Computed values

Ge$_{2}$Al$_{2}$Se$_{5}$ (space group P$\bar{3}$m1) by LDA => heat of formation -0.5 eV per atom
ordered Sr$_{0.5}$Ca$_{0.5}$Cd$_{2}$Sb$_{2}$ (space group P$\bar{3}$m1), (0001) biaxial strain, ε = -1% by WC (remark: doubtful: it includes the strain energy of another functional's geometry) => E$_{strain}$ 1.582 meV/atom
AlN (space group P6$_{3}$/mmc), starting prototype: NiAs by PBE => relative energy E$_{rel}$ (reference: P63/mmc structure) 215.5 meV/atom
open-framework Si (Si24) (space group Cmcm), +1.5% biaxial strain in the (100) plane by PBE => electron effective mass 0.29 mₑ; vs experiment: unstrained Si (phase not stated): electron mass = 0.19 m_e (lowest value of the anisotropic mass)
AgNiAsCl (space group R3m), at 10 GPa by PBE+rVV10L => density of electronic states g(E) within roughly 0.2 eV on either side of the Fermi level 0.569 states/eV per atom, ⟨v$_{F}$⟩ 3.169 10⁵ m/s
WReSe4, sheet, +3.6% biaxial strain in its plane by r2SCAN+rVV10 => electron work function 5.1 eV
GaAl (space group R-3m) by MACE-MPA-0 (machine-learned potential) => Debye temperature derived from elastic moduli 245.2 K
orthorhombic tridymite (SiO2) (space group C2221) by PET-OMAD-S (machine-learned potential) => atomic volume 15 Å3/atom; vs experiment: volume = 15.08 Å³/atom (diffraction)
Ru$_{3}$Co$_{2}$Ni$_{3}$ (space group P$\bar{4}$m2) by PBEsol => atomic volume 12 Å3/atom
SnSeTe (space group P3m1), -1.5% uniaxial strain along [1-100] by PBE+D3(BJ) => density of electronic states g(E) within roughly 0.2 eV on either side of the Fermi level 0.505 states/eV per atom, ⟨v$_{F}$⟩ 6.741 10⁵ m/s, E$_{strain}$ 0.892 meV/atom, uniaxial normal stress (compression negative) -0.677 GPa
Ga$_{5}$AlP$_{4}$As$_{2}$ (space group P3m1), uniaxial strain ∥ [11$\bar{2}$0]: +1.6% by WC => direction-averaged hole mass m$_{h}$ (harmonic mean) 0.159 mₑ
ordered BaZr$_{0.5}$Ti$_{0.5}$O$_{3}$ (space group Fm$\bar{3}$m) by rev-vdW-DF2 => direction-averaged hole mass m$_{h}$ (harmonic mean) 1.152 mₑ